Simulation summary

Formula	Space group	Case	observed	Method	Remark	Result
Ta2Ni	I4/mcm	on the lattice of Zr2Ni	-	TPSS	-	near-Fermi-level density of states (DOS, window half-width ≈ 0.2 eV) 1.115 states/eV per atom
NbW3Se8	P-6m2, no. 187	(0001)-plane biaxial strain: +3%	-	GFN1-xTB (tight binding)	-	cell volume per atom 20 Å³ per atom
TaFeGe	P-62m, no. 189	spin polarization neglected	-	LDA	doubtful: it includes the strain energy of another functional's geometry	energy difference E − E(FM start) -0.24 meV per Fe atom
HgMnTe2	P-4m2	+1.5% biaxial strain in the (001) plane	-	SCAN	-	net magnetization 0.0 μB per atom
Fe2Se3O9	P63/m, no. 176	-1.5% uniaxial deformation along [0001]	-	PBEsol	not the ground state	electron band mass 1.72 m₀
Pb2ZrSnO6	Pmm2, no. 25	keeping the Pb2TiSnO6 lattice	-	r²SCAN	-	electron band mass 0.33 m₀
GeSSe	-	freestanding sheet	-	PBEsol	without LO-TO splitting	ω_max(Γ) 371 1/cm
epsilon-cobalt monosilicide	-	-	highest zone-centre phonon = 423.4 cm⁻¹ (B20 cubic, single crystal, 40 K, inelastic neutron scattering)	PBEsol	without LO-TO splitting	ω_max(Γ) 451 1/cm